First-principles data

monoclinic C15H7Cl2N4O2 [P21/c, #14], under 2 GPa pressure by r2SCAN+D4 => mean atomic volume 10.4 A^3/atom [experimental value: C15H7Cl2N4O2 (P21/c) at ambient pressure: volume 11.85 Å³/atom (293 K, diffraction)]
monoclinic ordered CsRbCuP0.5As0.5 [Pm, #6] by r2SCAN meta-GGA => theoretical density 4.337 g/cm3, average nearest-neighbour interatomic distance 2.899 Å, a 6.205 Å, b-axis lattice constant 6.212 Å, c-axis lattice parameter 7.131 Å, cell angle beta (conventional cell) 111.1 degrees
tetragonal In2Sc3Ga2N7 [I4mm, #107] by r2SCAN meta-GGA => electron band mass 0.32 m_0
Ga4AlB3N8 [Pmm2] by TASK => computed bandgap 3.91 eV
lithium niobate-type zinc metagermanate, -2.4% equibiaxial strain in (11-20), other strain components zero by HSE06 hybrid DFT => computed lowest direct bandgap 4.225 eV, median energy of optical transitions 12.70 eV
tetragonal ordered Hf0.2Zr0.8Zn [P4/mmm, #123], +1.6% [100] uniaxial strain by r2SCAN meta-GGA => computed bandgap 0.00 eV
tetragonal Pd5Li2Sb [I4/mmm, #139] by vdW-DF-cx (remark: doubtful: it includes the strain energy of another functional's geometry) => formation energy -0.37 eV atom⁻¹
Cu4Co8Sn3Si [R-3m], at 4 GPa by r2SCAN meta-GGA => density of electronic states g(E) within roughly 0.4 eV on either side of the Fermi level 0.903 states/eV per atom, electron spin polarization in an energy window around E_F -51.73 %, maximum site-projected spin moment 1.093 μB
tetragonal Nb5Ge3, under 15 GPa pressure by DFT (PBEsol) => mean atomic volume 15.4 A^3/atom
monoclinic neptunium disilicide [C2/c, #15] by MS-B86bl => total magnetic moment per atom 0.00 μB per atom
tetragonal NaHg2GaS4 [I-42m, #121] by BLYP => computed lowest direct bandgap 0.609 eV
trigonal Nb3TiGe2Sn2 [P3m1, #156] by r2SCAN meta-GGA => mean atomic volume 19.7 A^3/atom
triclinic C18H16N2O4 [P-1, #2], under 1.5 GPa pressure by PBEsol+D3(BJ) (remark: doubtful) => m_h* (harmonic average over directions) 5.438 m_0
C50H56F4N4O2 [P-1] by PBEsol+D3(BJ) => electron band mass 1.78 m_0
triclinic Sc3AuO6 [P-1, #2] by DFT (PBEsol) => mean atomic volume 11.4 A^3/atom
ZnTiN2 [I-42d] by DFT (PBEsol) => m_h* (harmonic average over directions) 0.926 m_0, VRH shear modulus G 57.83 GPa, VRH-averaged elastic modulus E 156.0 GPa, stiffness matrix element C11 219.3 GPa, stiffness matrix element C12 140.9 GPa
cubic K2ZrTaS6 [Fm-3m, #225] by DFT (PBEsol) => density of electronic states g(E) within roughly 0.2 eV on either side of the Fermi level 0.375 states/eV per atom, VRH shear modulus G 38.11 GPa, VRH-averaged elastic modulus E 98.16 GPa, stiffness matrix element C11 175.0 GPa, stiffness matrix element C12 28.16 GPa, stiffness matrix element C44 23.77 GPa
orthorhombic Ag2HgGeO4 [Aem2, #39] by HSE06 hybrid DFT => computed bandgap 0.58 eV
CsKSF6 [P312], on the lattice of CsKSeF6 by DFT (PBEsol) => median energy of optical transitions 8.245 eV
zincblende cadmium monosulfide, +1% [110] uniaxial strain by optB88-vdW => mean atomic volume 26.5 A^3/atom [experimental value: unstrained CdS (F-43m): volume 24.81 Å³/atom (diffraction)]
SnGeSeTe [Pm], -3% biaxial strain in the (001) plane by rev-vdW-DF2 => computed bandgap 0.00 eV
ZrNbGaC [P-6m2], P-6m2 order with 0% unlike pairs by r2SCAN+rVV10 => density of electronic states g(E) within roughly 0.4 eV on either side of the Fermi level 0.376 states/eV per atom, energy relative to the P-6m2 ordering with 33% unlike pairs 22.93 meV per atom
tetragonal Ti8Fe6IrPt [I4/mmm, #139], (110) in-plane biaxial strain of -2% by r2SCAN meta-GGA => density of electronic states g(E) within roughly 0.4 eV on either side of the Fermi level 0.760 states/eV per atom, energy difference ΔE with respect to the unstrained lattice 12.65 meV per atom, mean biaxial stress (tension positive) -7.258 GPa
rhombohedral V2Mn3CoSn2 [R3m, #160] by DFT (PBEsol) => formation energy -0.08 eV atom⁻¹